DFT results

* MnNbO4 (P-1): derived from a Pourbaix diagram (r2SCAN+U, with tabulated energies of ions and oxides) max. ΔG_pbx per Mn atom (pH 0, 1.23 to 1.8 V) 1.42 eV
* MnSn₂O₆ (P4₂/mnm, no. 136): derived from a Pourbaix diagram (r2SCAN+U, with tabulated energies of ions and oxides) max. ΔG_pbx per Mn atom (pH 0, 1.23 to 1.8 V) 1.00 eV
* MnMoTeO6 (P21212): derived from a Pourbaix diagram (r2SCAN+rVV10, with tabulated energies of ions and oxides) max. ΔG_pbx per Mn atom (pH 0, 1.23 to 1.8 V) 4.51 eV
* BiMnTeO₆ (C2, no. 5): derived from a Pourbaix diagram (r2SCAN+U, with tabulated energies of ions and oxides) max. ΔG_pbx per Mn atom (pH 0, 1.23 to 1.8 V) 1.18 eV
* ilmenite-type NiMnO₃: derived from a Pourbaix diagram (r2SCAN+U, with tabulated energies of ions and oxides) max. ΔG_pbx per Mn atom (pH 0, 1.23 to 1.8 V) 1.48 eV
* Ba₂MnTaO₆ (I4/mmm, no. 139): derived from a Pourbaix diagram (r2SCAN+U, with tabulated energies of ions and oxides) max. ΔG_pbx per Mn atom (pH 0, 1.23 to 1.8 V) 4.76 eV